We ran PBE0 on CdI2-type nickel(IV) oxide (+0.5% biaxial strain in the (0001) plane) and found that its theoretical direct gap Eg,dir is 3.095 eV. We ran r2SCAN on hexagonal MgAuP in P-62m (on the lattice of MgAgP) and found that its electronic density of states near the Fermi level (within about 0.2 eV) is 0.103 states/eV per atom. When monoclinic InGaAlP3 in Cm (-4.5% uniaxial strain along [010]) is calculated with PBE (remark: doubtful), the ε(0) is 12. We ran MACE-MPA-0 (machine-learned potential) on tetragonal LaNiSi in I4_1md (-3% biaxial strain in the (001) plane) and found that its energy relative to the unstrained structure is 10.93 meV atom⁻¹ and its mean in-plane stress (negative in compression) is -2.779 GPa. When orthorhombic In2Ga3P2As3 in Imm2 (-4.5% uniaxial strain along [001]) is calculated with CHGNet 0.3.0 (machine-learned potential), the average volume per atom is 24 Å^3/atom. We ran SevenNet-0 (machine-learned potential) on orthorhombic Pb3GeSn2 in Imm2 (remark: doubtful: it relaxed to a cell whose proportions differ from the given one's by over 8%) and found that its enthalpy of formation is 0.2 eV/atom. We ran PBE on monoclinic Ti2SiGe in P2/m and found that its enthalpy of formation is -0.5 eV/atom. When orthorhombic VMo3Ge4Si4 in Imm2 is calculated with SevenNet-0 (machine-learned potential) (remark: without LO-TO splitting), the highest phonon wavenumber at q = 0 (without LO–TO splitting) is 295 cm⁻¹. When unstrained PbS0.5Se0.5 (alloy, Fm-3m) is measured, the band gap is 0.33 eV (300 K). We ran HSE06 on Pb2SSe in P4/mmm (-2.4% biaxial strain in the (110) plane) and found that its theoretical direct gap Eg,dir is 0.234 eV. We ran revPBE on hexagonal LiZn2 in P6/mmm (remark: without LO-TO splitting) and found that its highest phonon wavenumber at q = 0 (without LO–TO splitting) is 357 cm⁻¹. When rhombohedral BiInSe2Te in R3m is calculated with PBE+D3(BJ) (remark: doubtful), the me* is 0.20 m_e. Experiment gives unstrained GaAs (F-43m) a highest zone-centre phonon of 269 cm⁻¹ (far-infrared ellipsometry). When zinc-blende gallium(III) arsenide in F-43m (-1% biaxial strain in the (110) plane) is calculated with Tersoff (force field) (remark: without LO-TO splitting), the highest phonon wavenumber at q = 0 (without LO–TO splitting) is 356 cm⁻¹. When rhombohedral Co2Ni3Cu2 in R3m (-3% biaxial strain in the (0001) plane) is calculated with AM05, the magnetization M is 0.7 μB per atom. We ran PBE+D3(BJ) on Ag4C2N3F3 in P-62m and found that its electronic density of states near the Fermi level (within about 0.4 eV) is 0.451 states/eV per atom. We ran PBEsol on orthorhombic Al4P2NSb in Pmm2 and found that its electronic density of states near the Fermi level (within about 0.2 eV) is 0.115 states/eV per atom. We ran PBE on Sr2RuSnO6 in I4/m (-0.8% uniaxial strain along [001]) and found that its average lateral strain is 0.266 %. When monoclinic Bi2Sc2Se3Te3 in Cm is calculated with PBE+D3(BJ), the theoretical direct gap Eg,dir is 0.407 eV. We ran LAK on tetragonal Hg2STe in P-4m2 and found that its average volume per atom is 33 Å^3/atom. We ran LDA on tetragonal SrCu2Ge2 in I4/mmm and found that its enthalpy of formation is -0.4 eV/atom. When orthorhombic BaPbZr2O6 in Amm2 is calculated with MACE-MPA-0 (machine-learned potential), the average volume per atom is 15 Å^3/atom. When orthorhombic hafnium titanate in Pmmm (-0.75% uniaxial strain along [010]) is calculated with r2SCAN, the average volume per atom is 11 Å^3/atom. When Ag3Cu3Sn2 in Pm (+3% biaxial strain in the (001) plane) is calculated with MACE-MPA-0 (machine-learned potential), the average volume per atom is 18 Å^3/atom. When PbCaV2O6 in P4/mmm is calculated with SevenNet-0 (machine-learned potential), the polycrystalline shear modulus in the Voigt-Reuss-Hill approximation is 47.18 GPa, the Young's modulus (Voigt–Reuss–Hill average) is 128.2 GPa, the single-crystal elastic constant C11 is 177.3 GPa, the single-crystal elastic constant C12 is 121.5 GPa, the single-crystal elastic constant C13 is 140.7 GPa and the single-crystal elastic constant C33 is 225.4 GPa. We ran rev-vdW-DF2 on rhombohedral Hf2Si3C4Ge in R3m and found that its electronic density of states near the Fermi level (within about 0.2 eV) is 0.179 states/eV per atom. Experiment gives YAlO3 (P63/mmc) a volume of 12.34 Å³/atom (diffraction). We ran PBE on rhombohedral yttrium monoaluminate in R32 and found that its average volume per atom is 12 Å^3/atom. When rhombohedral TiBi2AlO6 in R-3 (+2.4% biaxial strain in the (0001) plane) is calculated with PBEsol, the average volume per atom is 12 Å^3/atom. We ran MACE-MPA-0 (machine-learned potential) on monoclinic Cd5Zn5S2Te8 in Cm (+2% biaxial strain in the (100) plane) and found that its average volume per atom is 32 Å^3/atom. When Hf2Zr2TiN5 in R-3m is calculated with PBE, the electronic density of states near the Fermi level (within about 0.2 eV) is 0.367 states/eV per atom. We ran rSCAN on monoclinic Si3C2Ge in Cm and found that its electronic density of states near the Fermi level (within about 0.4 eV) is 0.098 states/eV per atom. When hexagonal Hf5ZrN6 in P-6m2 (-2% biaxial strain in the (0001) plane) is calculated with PBEsol, the average volume per atom is 11 Å^3/atom. We ran PBEsol on monoclinic In3Ga2As2Sb3 in Cm (+0.75% uniaxial strain along [100]) and found that its average volume per atom is 30 Å^3/atom. When monoclinic MgMn2F10 in C2 is calculated with r2SCAN, the maximum local spin moment is 2.750 μB.